First-principles data

At the PBEsol level, the (010) TiGeSi surface (space group #43) (film 4.3 angstroms in thickness) shows an E<sub>vac</sub> − E<sub>F</sub> of 4.2 eV. At the SevenNet-l3i5 (machine-learned potential) level, FeTeS (space group #31) shows a formation enthalpy of -0.3 eV/atom. At the PBEsol level, a neutral Ge vacancy (site 2 of 6) in Ge3C (space group P3m1) (32-atom cell, Ge-rich) (remark: doubtful) shows a formation enthalpy of -0.7 eV. At the PBEsol level, the (10-10) dhcp palladium surface (film 9.5 angstroms in thickness) shows an average nearest-neighbor distance of 2.688 Å, a slab thickness between the outermost nuclei of 8.045 Å and a shortest interatomic distance of 2.683 Å. According to PET-OMat-S+D3(BJ) (machine-learned potential), a 2D form of SnPtS<sub>2</sub>Se<sub>2</sub> (space group #10) (thickness of 2 layers) has an energy of cleavage of 0.4 J/m^2. According to PBE, β-sodium disulfide has an a-axis lattice constant of 4.519 Å and a lattice constant c of 10.31 Å. Experimentally, it has a = 4.494, c = 10.228 Å (X-ray rotation and powder photographs). At the PBEsol level, Ni substituting for Cd in LiPt6Cd (space group P4/mmm) (1 in 4) shows a mean density of states in a window of roughly ±0.4 eV centred on E<sub>F</sub> of 0.800 states/eV per atom and a DOS spin polarization near E<sub>F</sub> of -1.64 %. According to optB88-vdW, a 2D form of MoPtS<sub>3</sub>Se (space group #6) (thickness of 3 layers) has a mean density of states in a window of roughly ±0.2 eV centred on E<sub>F</sub> of 0.244 states/eV per atom and a largest local spin magnetic moment μ<sub>spin</sub> of 0.001 μB. According to PBE, the (11-20) face of indium bismuthide (InBi) (space group #194) (film 6.5 angstroms in thickness) has a surface energy of 0.3 J/m^2. At the PBE level, the (11-20) face of scandium gallium nitride (ScGaN<sub>2</sub>) (space group #166) (film 9.3 angstroms in thickness) (remark: doubtful: it includes the strain energy of another functional's geometry) shows a surface energy of 2.0 J/m^2. According to r2SCAN+D3(BJ), selenium-site chlorine (next to 3 W) in niobium tungsten selenide (NbWSe<sub>4</sub>) (space group #187) (sublattice concentration 1/16) has a mean density of states in a window of roughly ±0.4 eV centred on E<sub>F</sub> of 0.414 states/eV per atom. At the PBE level, C substituting for N (site 1 of 4) in Ga5AlN4P2 (space group Cm) (8.33% C) shows a calculated ε(lowest unoccupied) − ε(highest occupied) of 0.000 eV. According to PBEsol, P substituting for Se (site 1 of 3) in Cd4ZnSe5 (space group I-4m2) (4% P) has a calculated widest gap in the density of states around E<sub>F</sub> of 0.519 eV and a calculated ε(lowest unoccupied) − ε(highest occupied) of 0.000 eV. According to PBE, Ti<sub>2</sub>CN (space group #166) has a volume of 10 Å3/atom. According to PBEsol, the (001) face of ruthenium nickel germanide (RuNiGe<sub>2</sub>) (space group #4) (film 14.2 angstroms in thickness) has a mean density of states in a window of roughly ±0.2 eV centred on E<sub>F</sub> of 0.537 states/eV per atom. According to PBEsol, the (100) Ge<sub>2</sub>SiC surface (space group #31) (film 9.3 angstroms in thickness) has an average nearest-neighbor distance of 2.037 Å, a slab thickness between the outermost nuclei of 7.739 Å and a shortest interatomic distance of 1.786 Å.